DFT results

compound  space group  case  theory  remark  result  measured
tetragonal Nd2PdPtO5  P41  -  an optimally tuned hybrid (PBE-based)  4f levels left out  computed direct–fundamental bandgap difference (optimally tuned hybrid functional) 0.05 eV; tuned percentage of short-range HF exchange 24.2 %; spatial spread of the Wannier orbital on which the hybrid functional is tuned 1.54 Å²  -
CaIn2Se3  P-3m1  -  r2SCAN+rVV10  -  mass per unit volume 5.52 g/cm3; energy relative to the most stable decomposition products 128 meV per atom; cohesive energy 3.69 eV per atom; electronic density of states at the Fermi level N(EF) 0.17 per eV per atom  -
triclinic La3CI6  P-1  temperature: 300  r²SCAN  -  maximum directional lattice thermal conductivity at 300 K from the Boltzmann transport equation with r2SCAN 0.42 W/(m·K); r2SCAN-BTE orientationally averaged lattice thermal conductivity at 300 K in the isotopically pure limit 0.34 W/(m·K); τ_4ph⁻¹/τ_tot⁻¹ for heat-carrying modes (r2SCAN-BTE, T = 300 K) 14.6 %; phonon MFP at 50% of cumulative κL at 300 K from the Boltzmann transport equation with r2SCAN 18.2 nm; κL along a at 300 K (BTE, r2SCAN) 0.36 W/(m·K); lattice thermal conductivity along the b axis at 300 K (BTE, r2SCAN) 0.41 W/(m·K)  -
orthorhombic ordered ScCoGe0.5Si0.5  Pmc21  element: Ge  a learned potential, harmonic, on a structure that the potential relaxed and DFT didn't  -  MLIP-predicted lowest ω_opt(Γ) (< 0 if imaginary) 126 cm⁻¹; highest zone-centre mode wavenumber from an ML force field neglecting LO/TO splitting 401 cm⁻¹; MLIP-predicted frequency of the softest cell-doubling mode (negative for an unstable mode) 89 cm⁻¹; wavenumber of the largest imaginary mode from a machine-learned force field (written as negative, 0 if absent) 0 cm⁻¹; highest phonon frequency from a machine-learned interatomic potential 417 cm⁻¹; average vibrational frequency calculated with a machine-learned force field 228 cm⁻¹  -
monoclinic Bi17As2  C2/m  -  r2SCAN+rVV10  -  magnetic moment per atom 0.00 Bohr magnetons per atom  -
rhombohedral InTe  R3m  temperature: 300  r2SCAN+rVV10  -  c-axis κ_lat at 300 K from first-principles Boltzmann transport (r²SCAN) 1.13 W/(m·K)  InTe (I4/mcm): thermal conductivity = 1.2 W/(m K) (single crystal, along c, 300 K, less the electrons' part, PPMS thermal transport option)
rhombohedral AgGe2SbTe4  R3m  -  r2SCAN+rVV10  -  E_f -0.06 eV per atom  -
orthorhombic FeIr5  Cmmm  -  r²SCAN  -  average volume per atom 13.9 Å3/atom  -
monoclinic GeAs2Te4  C2/m  -  r2SCAN+rVV10  -  computed Eg 0.28 eV  -
AcAlS3  Pnma  -  r²SCAN  -  average volume per atom 21.3 Å3/atom  -
orthorhombic CaMg2WN4  Pmn21  (010) facet  r²SCAN  -  valence band maximum below the vacuum level 4.64 eV  -
monoclinic BaCaTaN3  C2/c  -  r²SCAN  -  E_f -1.35 eV per atom  -